Computed values

[DFT-r2SCAN] Fe2Co9Pd [P3m1], +2% uniaxial strain along [0001], other dimensions held: calculated band gap = 0.00 eV
[DFT-PBEsol] Ti₂WMoCo₈ [P3m1, no. 156], pressure: 6 GPa: change in volume = -2.292 %
[DFT-PBEsol] Ca₂MgAg₄Zn₃ [P-4m2, no. 115]: bulk modulus = 63 GPa
[DFT-PBEsol] Pd₂FeCo [Imm2, no. 44]: lowest optical phonon at the zone centre (negative if imaginary) = -46.72 cm⁻¹
[optB88-vdW] VMo₂PtTe₈ [P2/m, no. 10]: energy of formation = -0.11 eV/atom
[SevenNet-0 (machine-learned potential)] Ca₂Nb₂Ni₁₁Pd [I4/mmm, no. 139]: energy of formation = -0.10 eV/atom
[DFT-r2SCAN] TaNb₅C₃S₆ [Cm, no. 8] (remark: doubtful: it includes the strain energy of another functional's geometry): energy of formation = -1.07 eV/atom
[DFT-r2SCAN] Nb₃Ru₅Co₄ [Pmmm, no. 47]: density of states within about 0.4 eV of the Fermi level = 0.984 states/eV per atom, shear modulus (Hill average) = 133.2 GPa, Young's modulus (Hill average) = 343.5 GPa, Poisson's ratio (Hill average) = 0.290, longitudinal speed of sound in a polycrystal = 6.513 km/s, transverse speed of sound in a polycrystal = 3.544 km/s
[PET-OMAD-S (machine-learned potential)] AgBi₂S₃Cl [P2₁/m, no. 11]: volume = 22.6 Å³/atom; vs experiment: volume = 23.39 Å³/atom (diffraction)
[DFT-PBEsol] Y₄LuP₅ [I4/m, no. 87]: density of states within about 0.2 eV of the Fermi level = 0.118 states/eV per atom
[HISS] infinite-layer nickelate GdNiO₂: transverse speed of sound in a polycrystal = 2.890 km/s, elastic Debye temperature = 421.3 K
[rev-vdW-DF2] MnSe₂ (manganese diselenide) [P-3m1, no. 164], 120° spiral magnetic order: net moment = 0.00 μB/atom; vs experiment: MnSe2 (P-3m1): saturation moment per atom = 1.3 μB (monolayer, film, approximate, MBE-grown on GaSe-seeded GaAs)
[PET-MAD-S 1.6 (machine-learned potential)] Ba2CdSe2F2 [P-4m2]: lowest optical phonon at the zone centre (negative if imaginary) = 60.87 cm⁻¹
[PET-OMat-S (machine-learned potential)] Ge3Sn2SeTe4 [Cm]: lowest optical phonon at the zone centre (negative if imaginary) = 37.33 cm⁻¹
[SevenNet-l3i5 (machine-learned potential)] AlB2-type CrB2 [P6/mmm], +1% uniaxial strain along [0001]: volume = 7.7 Å³/atom; vs experiment: unstrained CrB2 (P6/mmm): volume = 7.82 Å³/atom (diffraction)
[DFT-HSE06] Ag₂SbGaTe₄ [Aem2, no. 39] (remark: doubtful: it includes the strain energy of another functional's geometry): energy relative to the Fmm2 order = 37.01 meV/atom